GGA-PBEsol gives Mo2Re2H3 (Pbam) a crystal density of 14.51 g/cm^3, a signed distance to the hull of all other phases (positive above) of 10 meV/atom and a D(EF) of 0.33 per eV per atom.
HSE gives KCdOF (P63mc) a computed minimum direct energy gap of 2.73 eV and a computed Eg (with SOC) of 2.72 eV.
r²SCAN+rVV10 predicts that CdGeN2 (I-42d) has a shear elastic modulus of 73 GPa and an E of 191 GPa.
r²SCAN gives Pt4Ge (Cmmm) a formation energy of -0.2 eV/atom.
r²SCAN+U predicts that CrVO4-type titanium(III) phosphate has a volume per atom of 11 A^3/atom. Experiment gives it a volume of 11.09 Å³/atom (diffraction).
r²SCAN predicts that Mo3Ge2 (P-1) has a formation energy of -0.1 eV/atom.
r²SCAN predicts that the (001) surface of LiBe4H3(BH4)6 (P-4) has a surface energy σ of 0.1 J/m².
r²SCAN gives Fe2Ru3Si (P-3m1) a shear elastic modulus of 134 GPa and an E of 343 GPa.
r²SCAN+rVV10 gives IrAs3 (Im-3) a crystal density of 9.05 g/cm^3, a signed distance to the hull of all other phases (positive above) of -72 meV/atom and an energy of cohesion of 4.67 eV/atom. Experimentally, IrAs3 (Im-3) has a density of 9.12 g/cm³ (skutterudite).
HSE gives scheelite-type zirconium germanate a formation energy of -2.7 eV/atom.
r²SCAN+rVV10 gives the (011) facet of HgSe (mercury selenide) (Pnma) a surface energy σ of 0.3 J/m².
r²SCAN predicts that Ca2Ni6AlO14 (P21/m) has a largest site-resolved magnetic moment of 0.82 Bohr magnetons and an absolute DOS spin polarization at EF of 0.00 %.